Simulation summary

formula & symmetry & system & experiment & method & result \\
\hline
MoWTa & No. 42 & (100)-oriented surface, film thickness 7.9 Å & - & GGA-PBEsol & work function 4.18 eV \\
A15 AuNb₃ & - & - & volume 17.66 Å³/atom (diffraction) & LDA & volume 17.2 Å³/atom \\
LiCuHBr & R3m & (11-20) surface, 5.6 Å film & - & GGA-PBE & distance between the film's outermost nuclei 4.157 Å; shortest distance between two atoms 1.551 Å \\
rock salt ScAs & - & - & volume 20.39 Å³/atom (diffraction) & PET-MAD-S 1.6 (machine-learned potential) & volume 20.6 Å³/atom \\